Calculated properties

crystal  symmetry  functional  remark  bulk modulus [GPa]  measured
Ti2N2O  #139  GGA-PBEsol  -  179  -
In3As2Sb  #44  PET-OMat-S (machine-learned potential)  -  43  -
CuAlSiSe4  #82  PET-OMat-S (machine-learned potential)  -  41  -
Ca2La  Fd-3m  PET-OMAD-S (machine-learned potential)  -  46  -
fcc Co  -  EAM (force field)  -  176  bulk modulus 182 GPa (300 K)
indium chromium oxide InCrO3  #161  PET-OMat-S (machine-learned potential)  -  168  -
FeNi6Al intermetallic  #123  EAM (force field)  -  141  -
TiAl3O6  R3  MACE-MPA-0 (machine-learned potential)  -  215  -
Cd7Al  P4/mmm  GGA-PBE  -  59  -
B2 ZrZn  -  GGA-PBEsol  -  118  -
Ta2WCN2  #6  MACE-MPA-0 (machine-learned potential)  doubtful: it relaxed to a cell whose proportions differ from the given one's by over 8%  273  -
TiNbRu2  Fm-3m  GGA-PBE  -  225  -
CdHg2SeTe2  #156  GGA-PBEsol  -  44  -
CoAg2Al intermetallic  #156  PET-OMat-S (machine-learned potential)  -  104  -
CdCo3O4  P3m1  PET-OMat-S (machine-learned potential)  -  113  -
titanium tin hafnium oxide TiSn2HfO8  #2  MACE-MPA-0 (machine-learned potential)  -  191  -